First-principles data

Task: estimate the PBEsol result for FeGe2 (I4/mcm) (+1.5% uniaxial strain along [001]).
Answer: magnetic moment per atom 0.35 μB/atom

Task: estimate the PBEsol result for Pd4Mg3Al (P4/mmm) (33% unlike-species pairs, P4/mmm ordering).
Answer: DOS within ~0.4 eV of EF 0.366 states/eV per atom

Task: estimate the LDA result for Mo2HfSe6 (C2/m).
Answer: DOS within ~0.2 eV of EF 0.293 states/eV per atom

Task: estimate the PBEsol result for Sr2CoH5 (I4mm).
Answer: second-order elastic constant C13 21.75 GPa, second-order elastic constant C33 97.45 GPa, second-order elastic constant C44 26.43 GPa, polycrystalline Poisson's ratio ν (Hill average) 0.231, polycrystalline longitudinal elastic wave velocity vl 4.666 km s⁻¹ and transverse sound velocity vt of the polycrystalline aggregate 2.758 km s⁻¹

Task: estimate the PBEsol result for Zn3S2Se (P63mc) (6 GPa).
Answer: a-axis length 3.755 Å, length of lattice vector c 18.57 Å, calculated density 4.968 g/cc, average nearest-neighbor distance 2.286 Å, shortest S–X distance (X in the first shell) 2.262 Å and longest S bond length in the first coordination shell 2.287 Å

Task: estimate the HSE03 result for Cr2CoGe (P4/mmm) (remark: without LO-TO splitting).
Answer: highest optical phonon frequency at Γ 332 1/cm

Q: What does r2SCAN give for Ba2CoNbO6 (Fm-3m) (constrained to the Sr2CoNbO6 lattice) (remark: doubtful: two programs disagree under PBEsol)?
A: The calculated lowest direct bandgap is 1.487 eV.

Task: estimate the vdW-DF2 result for SnPtS4 (C2/m).
Answer: volume per atom 23.8 Å³/atom

In experiments on C20H14N4 (P-1), the volume is 10.10 Å³/atom (150 K, diffraction).
Q: What does PET-OMAD-S+D3(BJ) (machine-learned potential) give for C20H14N4 (P-1)?
A: The volume per atom is 9.3 Å³/atom.

Q: What does PBEsol give for Zn2Si2P3Sb (C2)?
A: The enthalpy of formation is -0.18 eV atom⁻¹.

Q: What does LDA give for YbZn2P2 (P-3m1) (remark: doubtful: it includes the strain energy of another functional's geometry)?
A: The enthalpy of formation is -0.81 eV atom⁻¹.

Task: estimate the MGGAC result for Au7In2Ga2 (C2/m) (-1.5% (001) biaxial strain).
Answer: DOS within ~0.4 eV of EF 0.286 states/eV per atom

Task: estimate the PET-OMat-S (machine-learned potential) result for ordered V3Al0.5Ga0.5 (P-4m2).
Answer: volume per atom 13.8 Å³/atom

Q: What does HSEsol give for MgZn4STe4 (I-4m2) (uniaxial strain ε = +4.5% along [110])?
A: The calculated lowest direct bandgap is 1.959 eV.

Q: What does r2SCAN give for Ti4Mn2Rh4Au2Al3Ga (Fmm2) (+3% uniaxial strain along [010], other dimensions held)?
A: The average nearest-neighbor distance is 2.600 Å, the shortest Al–X distance (X in the first shell) is 2.593 Å and the longest Al bond length in the first coordination shell is 3.342 Å.

Q: What does PET-OMat-S (machine-learned potential) give for MgMn2Rh3 (P4/mmm)?
A: The Voigt–Reuss–Hill shear modulus is 69.16 GPa, the Young's modulus (Voigt–Reuss–Hill average) is 178.6 GPa, the second-order elastic constant C11 is 217.6 GPa, the second-order elastic constant C12 is 112.2 GPa, the second-order elastic constant C13 is 107.3 GPa and the second-order elastic constant C33 is 194.9 GPa.